Computed values

r2SCAN+rVV10 gives YInHfTe5 [P21/m] a heat of formation of -0.99 eV atom⁻¹.

r2SCAN predicts that trigonal RuTlO3 [P-31c, no. 163] has a net magnetization of 0.00 Bohr magnetons per atom.

r2SCAN predicts that Mn2Pd3S6 [Pmma] has a bulk modulus B0 of 46 GPa.

r2SCAN gives orthorhombic Rh5SrAs2 [Immm, no. 71] a volume of 16.8 A^3/atom.

r2SCAN+rVV10 gives monoclinic CTeO5 [C2/c, no. 15] a volume of 10.1 A^3/atom.

r2SCAN gives BaMn3S4 [I-42d] a D_calc of 3.66 g cm⁻³ and a cohesive energy of the solid of 4.35 eV atom⁻¹.

r2SCAN+U predicts that orthorhombic Co2MgO3 [Immm, no. 71] has a D_calc of 5.51 g cm⁻³ and a decomposition energy (negative if stable) of 0 meV per atom.

r2SCAN gives orthorhombic TaY2O5 [Pnma, no. 62] a heat of formation of -3.45 eV atom⁻¹.

r2SCAN+rVV10 gives rhombohedral InCuBiSe4 [R-3m, no. 166] a heat of formation of -0.44 eV atom⁻¹.

r2SCAN+U predicts that hexagonal AlSc4FeCu2O10 [P-6m2, no. 187] has a net magnetization of 0.00 Bohr magnetons per atom.

HSE06 predicts that monoclinic divanadium pentoxide (V2O5) [Cm, no. 8] has a computed minimum direct band gap of 1.94 eV. When V2O5 (Pmmn) is measured, the smallest direct gap is 2.3 eV (powder, diffuse reflectance).

r2SCAN+rVV10 predicts that triclinic Zn2CuCoMgAs3 [P1, no. 1] has a D_calc of 6.30 g cm⁻³, a decomposition energy (negative if stable) of 102 meV per atom, a cohesive energy of the solid of 3.18 eV atom⁻¹ and a density of states at the Fermi level of 0.16 per eV per atom.

r2SCAN+U predicts that orthorhombic TiTbLa2O6 [Pmmm, no. 47] has a D_calc of 6.23 g cm⁻³ and a decomposition energy (negative if stable) of 155 meV per atom.

HSE06+D3 predicts that Cu3SnO5 [P1] has a computed band gap of 3.09 eV.

r2SCAN+rVV10 predicts that tetragonal Si3BP5 [P-4, no. 81] has a heat of formation of -0.16 eV atom⁻¹.

r2SCAN predicts that orthorhombic Sn2Nb2Zr3Ge [Ima2, no. 46] has a rigidity modulus of 68 GPa and a Young's modulus of 174 GPa.

r2SCAN gives La2Zn2BN3 [Immm] a volume of 16.2 A^3/atom.

r2SCAN gives Ag2SiO3(O2) [C2/m] a net magnetization of 0.00 Bohr magnetons per atom.

PBEsol gives LaNi2Rh5B2 [Cmmm] a D_calc of 10.25 g cm⁻³, a decomposition energy (negative if stable) of 100 meV per atom and a density of states at the Fermi level of 1.12 per eV per atom.

r2SCAN gives hexagonal silver(III) fluoride (AgF3) [P6_122, no. 178] a first-stage gravimetric F2 release capacity of 3.8 %.

r2SCAN gives hexagonal Co3B2 [P6_3/mmc, no. 194] a heat of formation of -0.02 eV atom⁻¹.

r2SCAN predicts that orthorhombic Os2Ca2O7 [Imm2, no. 44] has a volume of 12.3 A^3/atom. In the lab, Os2Ca2O7 (Imma) shows a volume of 12.22 Å³/atom (diffraction).

r2SCAN predicts that monoclinic Au5La3Si2 [Cm, no. 8] has a volume of 23.4 A^3/atom.

r2SCAN predicts that monoclinic Y2Ba2S5 [C2/m, no. 12] has a volume of 29.2 A^3/atom.

DD-r2SCANH predicts that CaC2 [P-1] has a computed band gap of 1.40 eV.

r2SCAN+U predicts that the (100) face of orthorhombic In2Fe4NaSbO12 [Pmna, no. 53] has a specific surface energy of 1.41 J/m^2.

r2SCAN+rVV10 gives Zr2SnO5 [Cmcm] a net magnetization of 0.00 Bohr magnetons per atom.

HSE06 fit to orders, Monte Carlo predicts that trigonal Re3La2O9 [P-3c1, no. 165] (transition: Néel) has a Néel temperature TN from a fit to HSE06 energies of magnetic orderings of 1024 K.

r2SCAN predicts that the (30-31) face of hexagonal FeScGe [P-62m, no. 189] has a specific surface energy of 1.73 J/m^2.

G₀W₀@r2SCAN predicts that trigonal TiZrCs5F13 [P3m1, no. 156] (start: r²SCAN) has a lowest direct r2SCAN+G0W0 bandgap of 7.42 eV and a direct QP gap minus fundamental QP gap (G_0W_0 from r2SCAN) of 0.00 eV.

r2SCAN+U predicts that rhombohedral Ni4ZnO8 [R-3m, no. 166] has a maximum local magnetic moment of 1.68 μ_B, a saturation magnetisation μ_0M_s of 0.00 T and an energy of the lowest non-ferromagnetic order relative to the ferromagnetic state of -11 meV per magnetic atom.

r2SCAN gives TaNb4Fe4Ge4 [I4/m] (remark: the magnetic order is undecided) a net magnetization of 0.83 Bohr magnetons per atom.